First-principles data

Formula & Space group & System & Functional & Result & experiment \\
\hline
GaSb-I & - & P = 4 GPa & DFT-PBEsol & Hill-averaged Poisson ratio 0.296; isotropic aggregate V_P 4.386 km s⁻¹; speed of sound (shear waves, polycrystal) 2.360 km s⁻¹; elastic-constant Debye temperature T_D 262.5 K & GaSb (F-43m) at ambient pressure: longitudinal speed of sound = 4.3 km/s, transverse speed of sound = 2.52 km/s; GaSb (sphalerite, F-43m) at ambient pressure: Poisson's ratio = 0.3; GaSb (zincblende, F-43m) at ambient pressure: Debye temperature = 266 K (300 K) \\
cubic ZnIr2Zr & Fm-3m, No. 225 & - & DFT-PBEsol & Hill-averaged Poisson ratio 0.335; isotropic aggregate V_P 4.813 km s⁻¹; speed of sound (shear waves, polycrystal) 2.397 km s⁻¹; elastic-constant Debye temperature T_D 321.8 K & - \\
rock-salt BaO & Fm-3m, No. 225 & - & DFT-PBEsol & Hill-averaged Poisson ratio 0.288; isotropic aggregate V_P 4.615 km s⁻¹; speed of sound (shear waves, polycrystal) 2.516 km s⁻¹; elastic-constant Debye temperature T_D 303.2 K & Poisson's ratio = 0.297 (rock salt, 298 K, adiabatic, Hill average of single-crystal constants, ultrasonic pulse), longitudinal speed of sound = 4.523 km/s (rock salt, 298 K, adiabatic, Hill average of single-crystal constants, ultrasonic pulse), transverse speed of sound = 2.436 km/s (rock salt, single crystal, 298 K, Hill average from single-crystal constants, ultrasonic pulse), Debye temperature = 290.9 K (rock salt, 298 K, from elastic constants, Hill average of single-crystal elastic constants, ultrasonic pulse) \\
NaCl-type LuN & - & - & DFT-PBEsol & Hill-averaged Poisson ratio 0.176; isotropic aggregate V_P 5.694 km s⁻¹; speed of sound (shear waves, polycrystal) 3.569 km s⁻¹; elastic-constant Debye temperature T_D 496.9 K & - \\
Ba & Im-3m & - & PET-OMAD-S (machine-learned potential) & Hill-averaged Poisson ratio 0.195; isotropic aggregate V_P 1.881 km s⁻¹; speed of sound (shear waves, polycrystal) 1.158 km s⁻¹; elastic-constant Debye temperature T_D 98.16 K & Poisson's ratio = 0.28 (bcc, polycrystal, derived from measured elastic moduli), longitudinal speed of sound = 2080 m/s (bcc, 293 K), transverse speed of sound = 1160 m/s (295 K), Debye temperature = 110 K (approximate value) \\
cubic CoBe5 & F-43m, No. 216 & - & DFT-PBEsol & Hill-averaged Poisson ratio 0.151; isotropic aggregate V_P 9.702 km s⁻¹; speed of sound (shear waves, polycrystal) 6.220 km s⁻¹; elastic-constant Debye temperature T_D 1021 K & - \\
ullmannite-type PdSbS & P213 & - & DFT-PBEsol & Hill-averaged Poisson ratio 0.338; isotropic aggregate V_P 4.621 km s⁻¹; speed of sound (shear waves, polycrystal) 2.288 km s⁻¹; elastic-constant Debye temperature T_D 284.1 K & - \\
B3 AlAs & - & - & DFT-PBEsol & Hill-averaged Poisson ratio 0.267; empirically estimated Vickers hardness 6.013 GPa; isotropic aggregate V_P 5.811 km s⁻¹; speed of sound (shear waves, polycrystal) 3.278 km s⁻¹; elastic-constant Debye temperature T_D 382.7 K & Poisson's ratio = 0.3 (zincblende), microindentation hardness = 5 GPa (sphalerite, 50 g load), longitudinal speed of sound = 5.7 km/s (approximate, derived from GaAs/AlAs superlattice line frequencies with elastic model, along growth axis, Raman folded acoustic phonons), Debye temperature = 416 K (single crystal) \\
rock-salt RbBr & Fm-3m, No. 225 & - & DFT-PBE & Hill-averaged Poisson ratio 0.274; isotropic aggregate V_P 2.531 km s⁻¹; speed of sound (shear waves, polycrystal) 1.413 km s⁻¹; elastic-constant Debye temperature T_D 133.5 K & Poisson's ratio = 0.298 (NaCl structure, polycrystal, 298 K, Voigt-Reuss-Hill average of single-crystal constants, from single-crystal elastic constants), longitudinal speed of sound = 2.585 km/s (rock salt, single crystal, 295 K, Hill average of single-crystal constants, ultrasonic pulse), transverse speed of sound = 1.37 km/s (B1, polycrystal), Debye temperature = 132 K (calorimetric, from heat capacity at T near half the Debye temperature) \\
rock-salt ScN & Fm-3m & at 3 GPa & DFT-PBEsol & Hill-averaged Poisson ratio 0.197; isotropic aggregate V_P 10.14 km s⁻¹; speed of sound (shear waves, polycrystal) 6.229 km s⁻¹; elastic-constant Debye temperature T_D 919.4 K & ScN (Fm-3m) at ambient pressure: Debye temperature = 721 K \\
rock-salt CaS & Fm-3m & +2.4% uniaxial strain along [001] & DFT-PBEsol & Hill-averaged Poisson ratio 0.214; isotropic aggregate V_P 6.491 km s⁻¹; speed of sound (shear waves, polycrystal) 3.916 km s⁻¹; elastic-constant Debye temperature T_D 455.1 K & - \\
zinc-blende ZnTe & - & - & DFT-PBEsol & Hill-averaged Poisson ratio 0.293; isotropic aggregate V_P 3.819 km s⁻¹; speed of sound (shear waves, polycrystal) 2.066 km s⁻¹; elastic-constant Debye temperature T_D 226.2 K & Poisson's ratio = 0.3 (isotropic average of measured elastic constants), longitudinal speed of sound = 3.8 km/s (298 K), Debye temperature = 225 K (cubic, single crystal) \\
B3 BeS & - & - & DFT-PBEsol & Hill-averaged Poisson ratio 0.223; isotropic aggregate V_P 8.776 km s⁻¹; speed of sound (shear waves, polycrystal) 5.242 km s⁻¹; elastic-constant Debye temperature T_D 713.8 K & - \\
γ-CuBr & F-43m, No. 216 & P = 0.5 GPa & DFT-PBEsol & Hill-averaged Poisson ratio 0.399; isotropic aggregate V_P 3.669 km s⁻¹; speed of sound (shear waves, polycrystal) 1.504 km s⁻¹; elastic-constant Debye temperature T_D 181.9 K & CuBr (F-43m) at ambient pressure: longitudinal speed of sound = 3.33 km/s (single crystal, low temperature, resonant Brillouin scattering), Debye temperature = 207 K (300 K) \\
B1 CsH & - & - & DFT-PBEsol & Hill-averaged Poisson ratio 0.202; isotropic aggregate V_P 2.345 km s⁻¹; speed of sound (shear waves, polycrystal) 1.433 km s⁻¹; elastic-constant Debye temperature T_D 150.8 K & - \\
rock-salt RbCl & Fm-3m & - & DFT-PBEsol & Hill-averaged Poisson ratio 0.284; isotropic aggregate V_P 3.124 km s⁻¹; speed of sound (shear waves, polycrystal) 1.716 km s⁻¹; elastic-constant Debye temperature T_D 174.1 K & Poisson's ratio = 0.3 (polycrystal, 298 K), longitudinal speed of sound = 3.08 km/s (298 K), transverse speed of sound = 1.643 km/s (rock salt, 295 K, Hill average from single-crystal stiffnesses, ultrasonic pulse), Debye temperature = 169 K (from elastic constants at 4.2 K) \\